DFT (r2SCAN) predicts that MgSe2 (Pnnm) has an average volume per atom of 23.1 Å3/atom. DFT (r2SCAN) predicts that Hg3S2F2 (No. 199) (remark: with most of the surface rearranged) has a mean surface energy of the equilibrium morphology of 0.35 J m-2, a Wulff area ratio A_{hkl}/A_total for the dominant form of 85 %, a particle flatness (Wulff model) of 1, an elongation of the equilibrium morphology of 1, a Wadell sphericity of the Wulff polyhedron of 0.93 and an E_f of a 5 nm nanoparticle of -0.848 eV atom⁻¹. DFT (r2SCAN) gives Au5Sr (No. 191) a total magnetic moment per atom of 0.00 μB/atom. DFT (r2SCAN) gives TiFe2La2Ca2KSbO12 (No. 2) a theoretical VBM–CBM gap of 1.02 eV. r²SCAN+rVV10 predicts that Nd7B8C8TeSeS3 (No. 41) has a formation energy from the elements of -1.00 eV atom⁻¹. DFT (r2SCAN) predicts that ThCN (C2/m) has an average volume per atom of 17.1 Å3/atom. r²SCAN+rVV10 predicts that LiBC (No. 194) has an average volume per atom of 7.6 Å3/atom. r²SCAN+U predicts that Fe2O3 (No. 74) has a rigidity modulus of 65 GPa and an elastic modulus of 173 GPa. When Fe2O3 (R-3c) is measured, the Young's modulus is 228 GPa (298 K). When Fe2O3 (hematite, R-3c) is measured, the shear modulus is 92.8 GPa (isotropic mean value for mineral). r²SCAN+rVV10 predicts that KCa15Sb8 (P4mm) has a density of 3.53 g/cm3, an energy relative to the most stable decomposition products of 40 meV atom⁻¹, an E_coh of 3.38 eV atom⁻¹ and a Fermi-level density of states of 0.12 per eV per atom. r²SCAN+U predicts that perovskite CrPrO3(121) surface has an E_ads(H) on an anion of -0.34 eV. DFT (r2SCAN) predicts that C15 Pt2La has an average volume per atom of 19.9 Å3/atom. In the lab, Pt2La (Fd-3m) shows a volume of 19.63 Å³/atom (diffraction). DFT (r2SCAN) gives Sc2B3C (No. 51) a compression modulus of 214 GPa.